Simulation summary

InB5Al2N8 [I-4m2] was studied in PET-OMat-S (machine-learned potential), where its formation energy per atom equals -0.6 eV atom⁻¹.
In experiments on InGaS3 (P61), the band gap is 2.73 eV (imaging spectroscopic ellipsometry). InGaS3 [C2/m] was studied in rev-vdW-DF2, where its calculated band gap equals 0.5 eV.
trigonal Na₂PtGeO₄ [P-3m1, no. 164] was studied in GGA-PBEsol, where its DOS within ~0.2 eV of E_F equals 0.508 states/eV per atom.
orthorhombic CsCNS [Pnma, no. 62] (sheared by +2.4% between the [010] and [001] axes) was studied in r²SCAN+rVV10 (remark: doubtful), where its hole effective mass m_h* harmonically averaged over directions equals 3.989 m₀.
trigonal Mo₂SSeTe₂ [P3m1, no. 156] was studied in HSEsol (remark: doubtful), where its calculated band gap equals 0.5 eV.
Within RPBE, tetragonal ScAlN₂ [P4/mmm, no. 123] is found to have a min. optical phonon freq. at Γ (imag. as negative) of 115.2 1/cm.
Ru7Co [Im-3m] was studied in MACE-MPA-0 (machine-learned potential), where its min. optical phonon freq. at Γ (imag. as negative) equals -223.9 1/cm.
rhombohedral Y₂Fe₂Co₁₅ [R-3m, no. 166] was studied in GGA-PBE, where its volume equals 13 A^3/atom.
Within GFN1-xTB (tight binding), tistarite (Ti₂O₃) (+0.5% axial strain in the [11-20] direction) is found to have a DOS within ~0.2 eV of E_F of 1.802 states/eV per atom, a strain energy per atom of 0.155 meV atom⁻¹ and a σ (uniaxial, tension positive) of 0.869 GPa.
rhombohedral Ga₅P₂As₂Sb [R3m, no. 160] ((0001) biaxial strain, ε = -1.5%) was studied in GFN1-xTB (tight binding), where its volume equals 24 A^3/atom.
CrFeO3 [R3c] (-1% biaxial strain in the (0001) plane) was studied in SevenNet-0 (machine-learned potential), where its strain energy per atom equals 1.640 meV atom⁻¹ and its direction-averaged in-plane stress σ_ip (positive for tension) equals -2.538 GPa.
In experiments on AuZn (Pm-3m), the volume is 15.58 Å³/atom (diffraction). β′-AuZn was studied in GGA-PBE, where its volume equals 16 A^3/atom.
orthorhombic SnWO₅ [Pmc2₁, no. 26] was studied in r²SCAN, where its electron effective mass equals 0.57 m₀.
Within LDA, trigonal Ag₅Cu₂Al₅ [P3m1, no. 156] is found to have a DOS within ~0.4 eV of E_F of 0.318 states/eV per atom.
In experiments on KHgAs (P63/mmc), the volume is 29.24 Å³/atom (diffraction). Within MACE-MPA-0 (machine-learned potential), hexagonal KHgAs [P6₃/mmc, no. 194] is found to have a volume of 31 A^3/atom.
As measured, GaP (sphalerite, F-43m) has a formation enthalpy of -24.8 kcal/mol (298 K, from cell with red phosphorus, emf). rock-salt GaP [Fm-3m] was studied in GGA-PBE, where its formation energy per atom equals 0.0 eV atom⁻¹.
tetragonal Cr₃Ni₂Ge [I-42d, no. 122] was studied in GGA-PBE, where its net spin moment equals 0.0 μB/atom.
rhombohedral CdMnO₂ [R-3m, no. 166] ((0001) biaxial strain, ε = -2.4%) was studied in GGA-PBE, where its unit-cell edge length a equals 3.186 Å, its unit-cell edge length c equals 16.47 Å, its density equals 6.862 g/cc, its mean nearest-neighbour distance equals 2.254 Å, its min. Mn–1NN distance equals 2.210 Å and its longest Mn–X distance (X = first-shell neighbor) equals 2.210 Å.
monoclinic TiWO₅ [Pm, no. 6] was studied in GGA-PBEsol, where its hole effective mass m_h* harmonically averaged over directions equals 1.907 m₀.
cubic LiBaTiNbO₆ [F-43m, no. 216] was studied in MACE-MPA-0+D3(BJ) (machine-learned potential), where its min. optical phonon freq. at Γ (imag. as negative) equals -239.1 1/cm.
Within GGA-PBEsol, MgSnSSe [R3m] is found to have a calculated smallest direct gap of 0.569 eV.
Within PET-OMat-S (machine-learned potential), orthorhombic TiTaRuAl [Pmmm, no. 47] (remark: without LO-TO splitting) is found to have an ω_max(Γ) of 359 1/cm.
Within GGA-PBEsol, 2H-ScCuO₂ ((10-10) biaxial strain, ε = -2.4%) (remark: without LO-TO splitting) is found to have an ω_max(Γ) of 792 1/cm.
perovskite-type Sc₃BIn was studied in GGA-PBE (remark: doubtful: differences from other cells or methods may come from unequal k-meshes, smearings or other settings), where its bulk modulus K equals 78 GPa.